pyroxene CaZnGe2O6: calculated and measured properties

### Highest zone-center phonon (calculated without LO-TO splitting)
| source | value | notes |
|---|---|---|
| r2SCAN | 840 cm⁻¹ | calculated |
| lab | 850.6 cm⁻¹ | polycrystal, 298 K, Raman spectroscopy |

### Volume
| source | value | notes |
|---|---|---|
| r2SCAN+SOC | 11.94 Å³/atom | calculated |
| r2SCAN | 11.94 Å³/atom | calculated |
| HSE06 | 12.09 Å³/atom | calculated |
| PBEsol | 11.9 Å³/atom | calculated |
| HSEsol | 11.69 Å³/atom | calculated |
| rigid-ion Morse (force field) | 12.44 Å³/atom | calculated |
| PET-OMat-S (machine-learned potential) | 12.47 Å³/atom | calculated |
| lab | 12.01 Å³/atom | 298 K, diffraction |